DFT results

PBE predicts that LaAuSi (space group P6₃/mmc) has a density of 8.56 g/cm³, an energy above competing phases of -69 meV/atom, a cohesive energy of 4.80 eV/atom and a states at Fermi level of 0.46 per eV per atom.
HSE06+D3 gives CuAlS₂ (space group R3m) a volume of 18.1 Å³ per atom. Experimentally, CuAlS2 (I-42d) has a volume of 18.38 Å³/atom (diffraction).
r2SCAN gives CaMgSi (space group P6₃/mmc) a formation energy of -0.41 eV per atom.
r2SCAN gives CN|Ge3|NC at +1.5% strain with 20×10¹² electrons per cm² a Stark shift of the gap of -26 meV.
r2SCAN+rVV10 gives Rb₄PtBi₂ (space group Immm) a volume of 46.1 Å³ per atom.
HSE (33% exact exchange) defect energies in mass action gives AlSb, doped with 10^20.62 cm⁻³ Zn, grown at 700 °C with anion share 0.75 a log10 of the holes per cm³ of 20.27 and a supersaturation of 0.160 eV.
r2SCAN gives LuIr₃B₄ (space group P6₃/m) a formation energy of -0.60 eV per atom.
HSE06 gives GaAlPSe (space group P-3m1) a calculated band gap of 1.71 eV.
r2SCAN gives ScMg2 (space group I4/mmm) a calculated band gap of 0.00 eV.
r2SCAN predicts that Li2MoO4 (space group Fd-3m) has an electronic permittivity by r2SCAN of 3.30.
Our DFT code (PBE, 216 sites) and PyCCE gives NV (charge state −1) in diamond with a C-13 isotope fraction of 3% under an applied strain of (+0.6, +0.6, 0)% a contact coupling a of ¹³C at C1 of 116 MHz, a nuclear memories per centre of 1.06 and a Ramsey time T2* of 0.489 µs.
r2SCAN predicts that BaVN₂ (space group P4/nmm) has a magnetic moment of 0.00 μB per atom.
PBE gives W Σ5(210) with B and H a boundary energy of -1.33 J/m², an embrittling potency of -0.179 eV per solute, a segregation energy of the least bound solute of -1.10 eV and a boundary expansion of 0.546 Å.
r2SCAN+rVV10 predicts that RbYZnTe₃ (space group Pnma) has a density of 4.94 g/cm³, an energy above competing phases of 29 meV/atom and a cohesive energy of 3.65 eV/atom.
r2SCAN gives the (0001) surface plane of C40 TaSi₂ (space group P6₂22) (remark: on (0001), nearest to Si and Ta) an energy of H2's fragments side by side in r2SCAN of -0.66 eV.
r2SCAN+rVV10 gives Sr₂MgZnF₈ (space group Cm) a formation energy of -3.75 eV per atom.
r2SCAN+U predicts that Na₂MoO₄ (space group Fd3̄m) has a volume of 13.3 Å³ per atom. Experimentally, it has a volume of 13.50 Å³/atom (298 K, diffraction).
r2SCAN gives GdZnGa (space group P6̄m2) a formation energy of -0.60 eV per atom.
PBE gives the (110) surface plane of half-Heusler LaPtBi (space group F4̄3m) a surface energy of 0.81 J/m².
Our DFT code (r2SCAN) gives MoS2, doped with 10^19 cm⁻³ Nb, grown at 1100 °C with anion share 0.85 and 10^0 bar of hydrogen (remark: hydrogen from H2 or its compound with the anion, whichever gives it the lower chemical potential) a log10 of the holes per cm³ of 18.46, an acceptor level of 0.0980 eV, a log10 of the solubility per cm³ of 20.89 and a supersaturation of -1.11 eV.
r2SCAN gives Y₃Ni₂In (space group Amm2) a calculated band gap of 0.00 eV.
r2SCAN gives the hydrogen interstitial (Hᵢ) in ScMg₃ (space group P6₃/mmc) a binding energy of one added H atom of 0.60 eV, a volume that one added H atom takes up of 2.5 Å³ and a change of the cell's net moment with one H atom added of 0.00 μB.
VASP (HSE06) gives ⅔ H + ⅓ I on Si(111) at +0.7% strain an ionisation potential of 5.37 eV and an electron affinity of 4.25 eV.
a calculation of Eu²⁺'s light (r2SCAN+U ΔSCF and a learned potential's force constants) predicts that CaSiN₂ (space group I4̄2d) has a width of Eu²⁺'s emission band at 300 K of 183 meV.